Computed values

Within PBE, monoclinic Pt2Ni2GeSi3 [Pm, no. 6] (ε_biax = +2% in the (010) plane) is found to have a length of lattice vector a of 5.525 angstrom, a cell length b of 3.447 angstrom, a unit cell dimension c of 6.059 angstrom, a volumetric mass density of 9.562 g/cc, an average distance from each atom to its closest neighbor of 2.364 angstrom and a shortest bond length from Si to its first coordination sphere of 2.291 angstrom.
A sheet of ordered GaSe0.5S0.5 (-0.5% equibiaxial in-plane strain) was studied in r2SCAN (remark: doubtful), where its hole effective mass (harmonic mean over directions) equals 0.337 mₑ.
tetragonal Sr2HfRuO6 [P4/mbm, no. 127] was studied in PBE, where its N(E) within ~0.4 eV of EF equals 0.363 states/eV per atom.
CsCl-type HfOs (ε_biax = +1% in the (111) plane) was studied in rev-vdW-DF2, where its lowest optical phonon frequency at Γ (imaginary shown as negative) equals 148.9 1/cm.
hexagonal Ta7Mn6C8 [P6/m, no. 175] was studied in PBE, where its magnetic moment per atom equals 0.28 Bohr magnetons per atom.
Within MACE-MPA-0+D3(BJ) (machine-learned potential), InGaAlSb3 [P3m1] (remark: without LO-TO splitting) is found to have a highest-frequency Γ mode without LO–TO splitting of 300 1/cm.
Experiment gives unstrained InAs (F-43m) a highest zone-centre phonon of 214.8 cm⁻¹. Within GFN1-xTB (tight binding), InAs (+4.5% [001]/[110] shear strain) (remark: without LO-TO splitting) is found to have a highest-frequency Γ mode without LO–TO splitting of 229 1/cm.
hexagonal IrCo3 [P-6m2, no. 187] (ε_biax = -2% in the (0001) plane) was studied in WC, where its magnetic moment per atom equals 1.19 Bohr magnetons per atom.
When MgPd (Pm-3m) is measured, the volume is 15.19 Å³/atom (diffraction). Within PET-MAD-S 1.6 (machine-learned potential), CsCl-type MgPd is found to have a mean atomic volume of 15.7 Å^3/atom.
Within r2SCAN, rhombohedral ordered Ga0.5Al0.5P [R3m, no. 160] is found to have a mean atomic volume of 20.6 Å^3/atom.
Within r2SCAN, rhombohedral Mg6WTeO12 [R-3, no. 148] is found to have a volumetric mass density of 4.947 g/cc, an average distance from each atom to its closest neighbor of 1.945 angstrom, a length of lattice vector a of 8.562 angstrom, a unit cell dimension c of 10.30 angstrom and an average W-site bond length (6 nearest neighbors) of 1.924 angstrom.
monoclinic ZrTa2Mo3C6 [P2/m, no. 10] was studied in PBEsol, where its mean atomic volume equals 10.8 Å^3/atom.